PbPd$_{5}$Ge (space group P4/mmm, #123)
functional: PBEsol
remark: without LO-TO splitting
maximum zone-center phonon frequency (no LO-TO splitting): 246 cm^-1

CsB$_{3}$S$_{5}$ (space group P1, #1), ε_[100] = -3%, uniaxial
functional: optB88-vdW
theoretical energy gap: 2.43 eV

Cd2HfTiO6 (space group R3), -3% uniaxial strain along [0001]
functional: N12
ΔE vs. the undeformed cell: 5.666 meV/atom
uniaxial stress (tension positive): -4.524 GPa

SnSeS (space group P-4m2, #115)
functional: SOGGA11-X
theoretical energy gap: 2.87 eV
measured: SnSeS (alloy, P-3m1): band gap 1.59 eV (nanostructure, diffuse reflectance)